Mn₂AuAgF₆ (P1̄, No. 2); r2SCAN; largest spin moment on one atom 4.610 μB
ZnCo₃F₈ (P2/m, No. 10), uniaxially strained by +1.5% along [010]; PBEsol; largest spin moment on one atom 2.629 μB
Ti₂NiCoO₆ (R3, No. 146); LDA (remark: not the ground state); largest spin moment on one atom 2.497 μB
Cr₂SeTe (P3̄m1, No. 164); HSE06; largest spin moment on one atom 3.999 μB
Li2VO2 (C2/m); PBE; largest spin moment on one atom 2.247 μB
Bi₂MnSr (P4/nmm, No. 129); PBE; largest spin moment on one atom 3.618 μB; vs measured: Bi2MnSr (I4/mmm): ordered moment 3.75 μB (for Mn, at 10 K, by neutron diffraction, on a single crystal)
CaFeSi2O6 (C2/c); PBEsol; largest spin moment on one atom 3.396 μB
Cr₃VF₁₂ (I4/mmm, No. 139); PBE+U; largest spin moment on one atom 2.880 μB